Simulation summary

With r2SCAN+rVV10 shifted to the HSE06 gap, we obtain for orthorhombic CeTeI in Pmmn a refractive index at 589 nm for light polarized along a of 2.35, a refractive index nb at 589 nm of 2.45 and a refractive index along the c axis at 589 nm of 2.25.
Calculations on monoclinic Tl2ScPaTe4 in P2/m with r2SCAN+rVV10 yield a N_6s(EF) of Tl in states/(eV·Tl atom) of 0.004, a N_6p(EF) of Tl in states/(eV·Tl atom) of 0.053, a N_3d(EF) of Sc in states/(eV·Sc atom) of 0.78, a N_6d(EF) of Pa in states/(eV·Pa atom) of 0.37, a N_5f(EF) of Pa in states/(eV·Pa atom) of 1.13 and a N_5s(EF) of Te in states/(eV·Te atom) of 0.004.
Calculations on Sr3Sn2O7 in Cmcm with r2SCAN yield an electron effective mass along [001] of 0.34 m0, an electron effective mass me* along the b direction of 0.37 m0 and an electron effective mass along a of 0.66 m0.
With r2SCAN, we obtain for trigonal ZnCrTeO6 in P-31c a per-atom electron population of the occupied Zn(3d) states of 9.9, a VBM-referenced center of mass of the occupied Zn 3d partial DOS of -4.93 eV, a per-atom electron population of the occupied Cr(3d) states of 3.9, a VBM-referenced center of mass of the occupied Cr 3d partial DOS of -3.04 eV, a per-atom electron population of the occupied Te(5s) states of 0.7 and a VBM-referenced center of mass of the occupied Te 5s partial DOS of -10.17 eV.
With r2SCAN, we obtain for NaGdRhH6 in F-43m an imaginary dielectric function ε2 (interband only) at 0.5 eV of 8.0, an imaginary dielectric function ε2 (interband only) at 0.75 eV of 11, an imaginary dielectric function ε2 (interband only) at 1 eV of 6.1, an imaginary dielectric function ε2 (interband only) at 1.25 eV of 9.9, an imaginary dielectric function ε2 (interband only) at 1.5 eV of 6.0 and an imaginary dielectric function ε2 (interband only) at 2 eV of 2.6.
Calculations on the 121Sb Mössbauer spectrum of Cs6PdSb2 in R-3m with r2SCAN+rVV10 yield an antimony isomer shift referenced to InSb of 1.00 mm/s, a Sb quadrupole interaction eQV_zz of -2.50 mm/s, a zz component of the Sb electric-field-gradient tensor in its principal axis system of 5.71 ×10²¹ V/m² and a ηQ(Sb) of 0.00.
With r2SCAN+rVV10, we obtain for orthorhombic Na4SiSe4 in Pnma a volume per atom of 25.4 Å3/atom. In experiments on it, the volume is 25.83 Å³/atom (294 K, diffraction).
Calculations on Y3Mg3PtCuZn in P-6 with r2SCAN yield a per-atom electron population of the occupied Y(4d) states of 2.4, a band center ε_4d − EF of occupied Y states of -1.82 eV, a per-atom electron population of the occupied Pt(5d) states of 9.1, a band center ε_5d − EF of occupied Pt states of -3.61 eV, a per-atom electron population of the occupied Cu(3d) states of 9.8 and a band center ε_3d − EF of occupied Cu states of -3.12 eV.
With r2SCAN+rVV10, we obtain for monoclinic Ba2Mg2Bi2Sb in C2/m a per-atom electron population of the occupied Sb(5s) states of 1.8, a VBM-referenced center of mass of the occupied Sb 5s partial DOS of -8.55 eV, a per-atom electron population of the occupied Sb(5p) states of 4.9 and a VBM-referenced center of mass of the occupied Sb 5p partial DOS of -1.53 eV.
With r2SCAN, we obtain for cubic MgAu7 in Fm-3m an intraband plasma frequency of 7.94 eV, a r.m.s. Fermi speed of 12.2 ×10⁵ m/s and a resistivity–mean free path product (ρλ) of 9.87 ×10⁻¹⁶ Ω m².
With r2SCAN, we obtain for monoclinic Sr4GeN4 in P21/c a per-atom electron population of the occupied Ge(4s) states of 1.0, a VBM-referenced center of mass of the occupied Ge 4s partial DOS of -9.08 eV, a per-atom electron population of the occupied Ge(4p) states of 1.3, a VBM-referenced center of mass of the occupied Ge 4p partial DOS of -2.82 eV, a per-atom electron population of the occupied N(2p) states of 4.6 and a VBM-referenced center of mass of the occupied N 2p partial DOS of -1.20 eV.
Calculations on tetragonal ScMgNiRh in P4mm with r2SCAN yield a N_3d(EF) of Sc in states/(eV·Sc atom) of 0.31, a N_3d(EF) of Ni in states/(eV·Ni atom) of 0.20 and a N_4d(EF) of Rh in states/(eV·Rh atom) of 0.21.